Computed values

tetragonal Mg₄PdIn in I422, no. 97 / DFT-r2SCAN / E_form: -0.3 eV per atom
monoclinic Sb₂GeTe₄ in C2/m, no. 12 / DFT (LDA) / computed VBM–CBM gap: 0.0 eV
monoclinic Cs₂Li₂Cd₂TeSe₃ in C2, no. 5 / DFT-PBEsol / incompressibility: 23 GPa
hexagonal Al₂O₃ in P6₃/mmc, no. 194 / r²SCAN0 / computed Eg^dir: 7.480 eV; vs observed: Al2O3 (α, R-3c): band gap 8.8 eV (300 K)
hexagonal ZrNiSi in P6₃mc, no. 186 / DFT-PBEsol / incompressibility: 168 GPa
cubic Rb₂LiYCl₆ in Fm3̄m, no. 225 / DFT-HSE06 / computed Eg^dir: 6.441 eV
rhombohedral Ge₄SSeTe₂ in R3̄m, no. 166, external pressure of 1.5 GPa / DFT-HSE06 / atomic volume: 23 Å³/atom
rhombohedral Cd₂HgMg₂S₅ in R3m, no. 160 / DFT-HSE06 / computed Eg^dir: 1.913 eV / mh* (harmonic average over directions): 0.481 m_e
orthorhombic CdBe₂S₂Se in Imm2, no. 44 / vdW-DF3-opt2 / effective mass of electrons: 0.46 m_e
moncheite (PtTe₂), +1% strain along [112̄0], no Poisson relaxation / DFT-HSE06 / computed VBM–CBM gap: 0.0 eV; vs observed: PtTe2 (layered 1T, P-3m1): band gap 0.5 eV (monolayer, scanning tunneling spectroscopy)
trigonal Ti₅S₂Se₆Te₂ in P3m1, no. 156 / rVV10 / atomic volume: 23 Å³/atom
tetragonal MgI₂ in I4̄2d, no. 122 / DFT-PBEsol / atomic volume: 41 Å³/atom; vs observed: MgI2 (P-3m1): volume 34.18 Å³/atom (150 K, diffraction)
rhombohedral Ti₃Mo₂ in R3̄m, no. 166, ε_biax = +2% in the (0001) plane, all other strains zero / MACE-MPA-0 (machine-learned potential) (remark: without LO-TO splitting) / top zone-centre optical mode: 212 cm-1
tetragonal TiNb₃C₂N₂ in P4/mmm, no. 123 / r²SCAN-L / mean density of states in a window of roughly ±0.2 eV centred on EF: 0.398 states/eV per atom
rhombohedral Ba₄N₂HBr in R3̄m, no. 166 / DFT-r2SCAN / atomic volume: 27 Å³/atom
monoclinic Ta₂GaB in Cm, no. 8 / optB88-vdW / mean density of states in a window of roughly ±0.4 eV centred on EF: 0.328 states/eV per atom
rhombohedral Na₂ZnGeCl₆ in R3, no. 146 / r²SCAN+SOC / computed VBM–CBM gap: 4.1 eV
TiW in Pmm2 / DFT-PBEsol / E_form: 0.0 eV per atom
rhombohedral TaS₂ in R3̄m, no. 166, strained +4.5% in shear between [112̄0] and [11̄00] / rev-vdW-DF2 (remark: without LO-TO splitting) / top zone-centre optical mode: 375 cm-1; vs observed: unstrained TaS2 (2H, P63/mmc): highest zone-centre phonon 404 cm⁻¹ (single crystal, 300 K, Raman spectroscopy)
Mg2HgZn5Se8 in P3m1 / DFT-PBEsol / elastic Debye temperature θD: 231.4 K
Fe4Pt5 in I4/mmm / DFT-r2SCAN / mean density of states in a window of roughly ±0.2 eV centred on EF: 0.802 states/eV per atom / electron spin polarization in an energy window around EF: -55.11 % / maximum local spin moment: 3.340 Bohr magnetons
CrVO4-type TlPO₄ / DFT-PBEsol / computed Eg^dir: 1.148 eV
hexagonal HfNb₂ in P6̄m2, no. 187 / DFT-r2SCAN / ρ: 10.39 g/cc / mean NN distance: 2.811 angstrom / a-axis lattice constant: 4.891 angstrom / c-axis length: 2.811 angstrom / mean distance between the Nb site and its first-shell neighbors: 3.060 angstrom
Ga4AlN2As3 in R3m / DFT-r2SCAN / ρ: 5.179 g/cc / mean NN distance: 2.145 angstrom / a-axis lattice constant: 3.693 angstrom / c-axis length: 45.49 angstrom / mean distance d_avg of the 4 nearest atoms from the As site: 2.374 angstrom